crystal & space group & system & theory & remark & result & observed \\
\hline
monoclinic C2H4N2Se2 & P21/c, No. 14 & pressure: 1 GPa & r2SCAN+D3(BJ) & - & mean electron mass 1.28 m_e & - \\
Ni2Ag2Cu3Al3 & Cm & - & MS0 & doubtful: it includes the strain energy of another functional's geometry & energy of formation -0.15 eV/atom & - \\
triclinic C10H8FNO2S & P-1, No. 2 & - & rVV10 & doubtful & mean electron mass 4.08 m_e & - \\
hexagonal V3ZnN2 & P63/mmc, No. 194 & constrained to the Ti3ZnN2 lattice & r²SCAN & - & mean distance to the nearest neighbour 2.180 Å; mean distance from the V site to its first shell of neighbours 2.078 Å & - \\
monoclinic NaIn2Br3 & C2/c, No. 15 & 56% unlike-species pairs, C2 ordering & SCAN & doubtful: it includes the strain energy of another functional's geometry & energy relative to the Immm order 5.238 meV/atom & - \\
tetragonal Co4IrNiAl6 & P4mm, No. 99 & - & r²SCAN & doubtful & volume 11.8 Å³/atom & - \\
NbWTi2Te8 & Pmm2 & - & MS0 & - & calculated band gap 0.00 eV & - \\
Zn5STe4 & I-4 & - & evGW0@r2SCAN & - & onset of strong absorption (10 per μm) 3.607 eV; reflectance at 589 nm 22.36 %; refractive index at 589 nm 2.794; extinction coefficient at 589 nm 0.000; refractive index at 193 nm 2.125; extinction coefficient at 193 nm 2.442 & - \\
CsRb3Ir2Sb4 & Amm2 & - & GGA-PBEsol & - & energy of formation -0.17 eV/atom & - \\
orthorhombic SnSi2O6 & C222, No. 21 & +1.2% biaxial strain parallel to (001) & rev-vdW-DF2 & doubtful & hole mass (harmonic mean over directions) 3.024 m_e & - \\
monoclinic CsPH & C2/m, No. 12 & - & HSE & - & calculated band gap 1.53 eV & - \\
monoclinic MgLa2FeO6 & C2/m, No. 12 & - & PET-OMat-S (machine-learned potential) & - & lowest optical phonon at the zone centre (negative if imaginary) 87.78 cm⁻¹ & - \\
orthorhombic TaTiP & Pnma, No. 62 & - & r²SCAN & - & density 9.685 g/cm³; mean distance to the nearest neighbour 2.485 Å; lattice constant a 6.492 Å; lattice constant b 3.432 Å; lattice constant c 7.996 Å; mean distance from the Ti site to its 12 nearest neighbours 2.779 Å & - \\
Sr2GeO2S2 & C2/m & - & GGA-PBEsol & doubtful & hole mass (harmonic mean over directions) 1.105 m_e & - \\
tetragonal Mn4Fe2PtNi3 & P4mm, No. 99 & - & rMS-RPBEl & doubtful: it includes the strain energy of another functional's geometry & energy of formation -0.03 eV/atom & - \\
rhombohedral WSn3S4Se4 & R3m, No. 160 & - & mBEEF & - & density of states within about 0.4 eV of the Fermi level 0.404 states/eV per atom & - \\
monoclinic Cs2HfF4Br2 & C2/m, No. 12 & - & GGA-PBEsol & - & volume 27.5 Å³/atom & - \\
triclinic S & P-1, No. 2 & pressure: 1.5 GPa & PBEsol+D3 & - & hole mass (harmonic mean over directions) 2.245 m_e & - \\
triclinic C22H24S2 & P-1, No. 2 & pressure: 1 GPa & HSE06+D3 & doubtful & hole mass (harmonic mean over directions) 2.754 m_e & - \\
tetragonal MoSi2 & P4/mmm, No. 123 & - & MACE-MPA-0 (machine-learned potential) & - & energy of formation -0.06 eV/atom & MoSi2 (I4/mmm): formation enthalpy = -131 kJ/mol (298 K, thermochemical tables) \\
trigonal Hf10Si6C & P-31m, No. 162 & - & r²SCAN & - & volume 17.2 Å³/atom & - \\
CuAu-I In0.5Al0.5As & - & pressure: 2 GPa & r²SCAN & - & hole mass (harmonic mean over directions) 0.184 m_e & - \\
monoclinic Ca4H6BrCl & C2/m, No. 12 & - & GGA-PBEsol & doubtful & mean electron mass 0.57 m_e & - \\
V2CoIrSi2 & P-4m2 & +2% uniaxial strain along [110], other dimensions held & GGA-PBEsol & - & calculated smallest direct gap 0.325 eV & - \\